Computed values

## NaAg(NO2)2 (Fdd2)
r2SCAN meta-GGA results
volume: 13.7 Å³ per atom
expt.: volume = 14.39 Å³/atom (diffraction)

## CdCl2-type NiCl2
r²SCAN+rVV10 results
volume: 21.4 Å³ per atom
expt.: volume = 20.31 Å³/atom (diffraction)

## Au1 O1 Rb1 (Pnma)
r²SCAN+rVV10 results
volume: 25.7 Å³ per atom

## Au2 La1 Li1 (Fm-3m)
r2SCAN meta-GGA results
volume: 22.7 Å³ per atom

## Bi2 Cs1 F7 (Fd-3m), nonmagnetic calculation
r2SCAN meta-GGA results
volume: 18.8 Å³ per atom

## TiMn2Ni3Sb3 (Imm2)
r²SCAN+rVV10 results
volume: 17.1 Å³ per atom

## B2 Li1 Ni2 Zn1 (P6222)
r2SCAN meta-GGA results
volume: 10.0 Å³ per atom

## B1 Ni2 P2 Y1 (I4/mmm)
r2SCAN meta-GGA results
volume: 13.8 Å³ per atom

## Mg4 O5 V1 (Immm)
r2SCAN meta-GGA results
volume: 9.4 Å³ per atom

## schiavinatoite (NbBO4)
r²SCAN+U results
volume: 8.9 Å³ per atom
expt.: volume = 8.81 Å³/atom (diffraction)

## Br3 Sc1 (C2/c)
r²SCAN+rVV10 results
volume: 29.6 Å³ per atom

## MgZnTe2 (I-42d)
HSEsol results
volume: 30.4 Å³ per atom